Computed values

Bi3InSeSTe4, free-standing 2D crystal / PBE0@PBE / theoretical direct band gap 2.331 eV
orthorhombic YSc6InN8 (space group Pmm2), biaxially strained by -0.75% in the (001) plane / PBE / theoretical direct band gap 0.286 eV
trigonal SnSiGe2 (space group P3m1), ε_[1-100] = +1.2%, uniaxial / GFN1-xTB (tight binding) / E(ε) − E(0) 0.513 meV atom⁻¹ / longitudinal stress in uniaxial tension (+) or compression (−) 0.702 GPa
rhombohedral In2GaAlSb4 (space group R3m) / SevenNet-0+D3(BJ) (machine-learned potential) / GH 12.51 GPa / Young's modulus E in the Hill approximation 34.33 GPa / second-order elastic constant C11 60.94 GPa / second-order elastic constant C12 36.31 GPa / second-order elastic constant C13 35.42 GPa / second-order elastic constant C33 66.59 GPa
Na2Cd3Te4 (space group P-43m) / PBEsol (remark: without LO-TO splitting) / ω_max(Γ) 228 1/cm
monoclinic ScLuTa2O8 (space group P2), +3% [001] uniaxial strain, lateral dimensions fixed / PBEsol (remark: doubtful) / average electron effective mass 2.48 m₀
trigonal Ga2TeSe (space group P3m1) / PBEsol+D3 (remark: doubtful: the gap is so narrow that the bands may be inverted) / average electron effective mass 0.07 m₀
tetragonal Sn3Si (space group P-4m2), ε_[110] = +1.6%, uniaxial / r²SCAN / volume per atom 31 Å^3/atom
rhombohedral GeCdZn4O6 (space group R3) / CHGNet 0.3.0 (machine-learned potential) / volume per atom 13 Å^3/atom
trigonal LaScTe3 (space group P3m1) / PBE+D3(BJ) (remark: doubtful) / average ε∞ 8.117 / directionally averaged long-wavelength refractive index 2.849
Al2PSb (space group R3m), +2% biaxial strain in the (0001) plane / PBEsol / softest optical mode frequency at q = 0 (negative if unstable) 70.74 1/cm
cubic SbF3 (space group Fm-3m) / GW (G0W0@PBE) / theoretical Eg 4.9 eV; vs expt.: SbF3 (Ama2): optical gap = 4.3 eV (UV-vis-NIR absorption edge)